In experiments on unstrained Fe3Ga (Fm-3m), the ordered moment is 1.7 μB (for Fe). We ran LAK on L12 Fe3Ga (-0.8% uniaxial deformation along [001]) and found that its average DOS within approximately ±0.2 eV of the Fermi level is 0.463 states/eV per atom, its ⟨v_F⟩ is 4.217 10⁵ m/s, its spin polarization near E_F is -23.71 % and its maximum site-projected spin moment is 2.697 μB.
When Ag3Cu3Al2 in R-3m (-1.2% equibiaxial strain in (0001)) is calculated with GGA-PBEsol (remark: doubtful: the k-mesh, or the interpolation on it, may be too coarse), the average DOS within approximately ±0.2 eV of the Fermi level is 0.275 states/eV per atom.
When PdNi3Si4 in Amm2 is calculated with DFT-LDA, the average DOS within approximately ±0.2 eV of the Fermi level is 0.275 states/eV per atom.
We ran PW91+SOC on MoC in P63/mmc and found that its average DOS within approximately ±0.2 eV of the Fermi level is 0.330 states/eV per atom.